Calculated properties

| Compound | Symmetry | Method | Result | lab value |
|---|---|---|---|---|
| TiNiZnAl | F4̄3m, no. 216 | r2SCAN meta-GGA | mean Bader basin volume (Ti) 10.2 Å³; mean Bader basin volume (Ni) 18.1 Å³; mean Bader basin volume (Zn) 16.7 Å³; mean Bader basin volume (Al) 8.8 Å³ | - |
| Cs2PbMnF6 | Fm-3m | r2SCAN+U | mean spins with what they induce (Mn) 5 μB | - |
| FeH₃C₄PO₄ | Cc, no. 9 | r2SCAN+rVV10 | volume 13.1 Å³ per atom | volume = 14.06 Å³/atom (123 K, diffraction) |
| CsPbRhCl₆ | P312, no. 149 | HSE06 hybrid DFT | calculated band gap 3.00 eV | - |
| Zn₂GeTe₄ | I4̄2m, no. 121 | r2SCAN+SOC | r2SCAN gap with the coupling 0.50 eV | - |
| LiLa₂AgO₂S₂ | P4̄m2, no. 115 | r2SCAN meta-GGA | distance to the next valence band 0.00 eV | - |
| PuNi3-type NdIr₃ | - | r2SCAN meta-GGA | reflectance (450 nm) 60 %; reflectance (550 nm) 61 %; reflectance (633 nm) 66 %; reflectance (650 nm) 66 % | - |
| LiBi(BO₃)₂ | R3̄, no. 148 | r2SCAN+SOC | r2SCAN gap with the coupling 2.19 eV | - |
| Ta₆W₅Mo | Immm, no. 71 | r2SCAN meta-GGA | shear modulus 73.4 GPa; Young's modulus 201 GPa; Poisson ratio 0.37; density 17.3 g/cm³; hydrostatic bulk modulus 254 GPa; universal anisotropy index 0.17 | - |
| Sc2CoRu3 | R-3m | r2SCAN meta-GGA | magnetisation 0.12 T; spin polarisation at Fermi level -26 % | - |
| Rh₂HfGe | I4/mmm, no. 139 | r2SCAN meta-GGA | absorption of a small sphere in water (400 to 700 nm) 8.9 μm²/μm³; absorption of a small sphere in water (700 to 1350 nm) 3.3 μm²/μm³ | - |
| Y₄Pt₅Zn | C2/m, no. 12 | r2SCAN meta-GGA | volume 20.4 Å³ per atom | - |